Computed values

* In2Ga3As5 (space group Cm): DFT-PBEsol (remark: without LO-TO splitting) ω_max(Γ) 255 cm⁻¹ [experiment: In0.4Ga0.6As (alloy, F-43m): highest zone-centre phonon 260 cm⁻¹ (far-infrared reflectivity)]
* InAlO3 (space group R3c): MACE-MPA-0+D3(BJ) (machine-learned potential) Hill-averaged shear modulus GH 95.71 GPa, E_Hill 242.5 GPa, C11 360.5 GPa, C12 156.6 GPa, C13 90.46 GPa, C33 228.6 GPa
* Ti9Se2 (space group Pbam), (010) surface plane, 7.7 Å slab: SevenNet-0 (machine-learned potential) surface energy 1.22 J/m^2
* AlInTeSe, freestanding sheet: LAK (remark: doubtful: it includes the strain energy of another functional's geometry) enthalpy of mixing from the two-dimensional end members In2TeSe and Al2TeSe of the same structure type 4.746 meV/atom
* HfPtS2Se2 (space group Pm): PBE0@PBE calculated band gap 1.76 eV
* BaCaTi2O6 (space group P4/mmm): r2SCANh calculated band gap 2.98 eV
* MgZnSe2 (space group P3m1): DFT-PBE (remark: doubtful: it includes the strain energy of another functional's geometry) formation energy from the elements -0.93 eV/atom
* Ta2Mo2AsP3 (space group Cm): DFT-r2SCAN lattice parameter a 11.82 Å, unit-cell parameter b 3.317 Å, unit cell dimension c 6.580 Å
* Fe6PtAu (space group P4/mmm), neutral Au antisite on the Fe site (next to 8 Fe and 4 Pt), cell size N_atoms = 32: DFT-PBEsol electronic density of states near the Fermi level (within about 0.4 eV) 0.989 states/eV per atom, spin polarization ratio near the Fermi energy -44.45 %, net magnetic moment of the simulation cell (spin only) 61.7 Bohr magnetons, highest spin magnetic moment among all atomic sites 2.679 Bohr magnetons
* KNa4Ba (space group P-6m2), neutral Ba vacancy, 36-atom cell, from the pure elements: DFT-PBEsol defect formation enthalpy ΔHf 0.56 eV
* geikielite (magnesium titanate): rigid-ion Morse (force field) V/N 10.6 Å³ per atom [experiment: volume 10.25 Å³/atom (diffraction)]
* Ti2Pt2GeSi (space group R3m): DFT-PBEsol formation energy from the elements -0.94 eV/atom
* LaCuSb2 (space group P4/nmm), (100) surface plane, 8.7 Å slab: DFT-PBEsol surface energy 0.92 J/m^2
* Cu2MnSn (space group Ama2): DFT-PBEsol (remark: not the ground state) net magnetization 0.64 μB/atom [experiment: Cu2MnSn (Fm-3m): saturation moment per atom 1.02 μB]
* LiPd2Sn (space group Fm-3m), (110) surface, 6.7 Å film: RPBE (remark: doubtful: it includes the strain energy of another functional's geometry) surface energy 0.81 J/m^2
* antifluorite magnesium stannide, (111) surface plane, 15.6 Å slab: DFT-PBEsol average distance from each atom to its closest neighbor 2.878 Å, film thickness t from the outermost nuclear positions 13.08 Å, minimum atomic pair distance r_min 2.819 Å
* MnCo3PtNi3 (space group P-4m2): DFT-PBEsol V/N 11.2 Å³ per atom
* LaYNb2O8 (space group C2): DFT-PBE (remark: doubtful) hole effective mass mh* harmonically averaged over directions 1.778 mₑ
* TaAsCl (space group P-6m2): DFT (LDA) electronic density of states near the Fermi level (within about 0.4 eV) 0.469 states/eV per atom
* ScAlN2 (space group P4/mmm): PBE0 calculated minimum direct band gap 2.527 eV
* TiO2 (space group P3121), neutral H interstitial, 27-atom cell, O-rich: r2SCAN+D3(BJ)-ATM (remark: doubtful: it includes the strain energy of another functional's geometry) defect formation enthalpy ΔHf 1.13 eV
* rhombohedral antimony (space group R-3m), substitutional Sn atom, 1 out of 32: r2SCAN+rVV10 (remark: doubtful: it includes the strain energy of another functional's geometry) ΔE_sub -0.09 eV
* Mg3Cu5 (space group Amm2), (010) surface plane, 12.0 Å slab: DFT-PBEsol workfunction 4.34 eV
* α-cristobalite-like carbon dioxide, (100) surface plane, 8.2 Å slab: DFT-PBE calculated band gap 5.08 eV
* Ta3CN2 (space group Cm), (010) surface plane, 5.9 Å slab: DFT-r2SCAN workfunction 4.48 eV
* yttrium phosphide (space group Fm-3m), (001) surface plane, 5.6 Å slab: DFT-PBE electronic density of states near the Fermi level (within about 0.2 eV) 0.041 states/eV per atom
* InGaPAs (space group Pm): DFT-PBE (remark: doubtful: it includes the strain energy of another functional's geometry) energy relative to the composition-weighted average of In2PAs and Ga2PAs in their Pmn21 forms 15.04 meV/atom
* KAg (space group P4/mmm): r2SCAN+D4 V/N 32.5 Å³ per atom
* PbSnSTe (space group R3m), (11-20) surface plane, 8.8 Å slab: PW91 calculated minimum direct band gap 1.085 eV
* InAlSe3 (space group R3c), (11-20) surface, 6.6 Å film: HSE06@PBE calculated band gap 1.54 eV
* HfTiN2 (space group P2/m), neutral vacant Ti site (site 2 of 2), cell size N_atoms = 24: DFT-PBE electronic density of states near the Fermi level (within about 0.4 eV) 0.321 states/eV per atom
* ZnCdC2O6 (space group R-3): DFT (LDA) CBM effective mass 0.74 mₑ